DFT results

## NaHS (sodium hydrogen sulfide) (P21/m)
r2SCAN meta-GGA results
crystallographic density D_x: 1.828 g/cm^3
average nearest-neighbor distance ⟨d_NN⟩: 1.770 Å
unit cell dimension a: 3.909 Å
unit-cell parameter b: 4.451 Å
length of lattice vector c: 5.942 Å
lattice angle β of the conventional cell: 99.81 °
experiment: a = 3.916, b = 4.454, c = 5.938 Å (4 K, neutron powder diffraction, on the paper's own axes); NaHS (R-3m): density = 1.79 g/cm³ (given as specific gravity)

## MgCN2 (magnesium cyanamide) (R-3m), under biaxial strain of +2% in the (0001) plane, other dimensions fixed
r2SCAN meta-GGA results
average nearest-neighbor distance ⟨d_NN⟩: 1.477 Å
shortest bond length from C to its first coordination sphere: 1.226 Å
maximum distance from C to its first-shell neighbors: 1.226 Å